suolunite (Ca2Si2O5(OH)2·H2O) (Fdd2): theory against experiment

Volume. Calculations give 10.25 Å³/atom with r²SCAN, 10.08 Å³/atom with r2SCAN+rVV10 and 10.34 Å³/atom with the RPA on the volume (on r2SCAN's orbitals). Experiment gives 10.29 Å³/atom (diffraction).

Density. Calculations give 2.76 g/cm³ with r2SCAN+rVV10, 2.72 g/cm³ with r²SCAN and 2.692 g/cm³ with derived from the RPA on the volume (on r2SCAN's orbitals). In the lab it is 2.683 g/cm³ (suolunite) and 2.69 g/cm³ (suolunite, calculated from X-ray cell).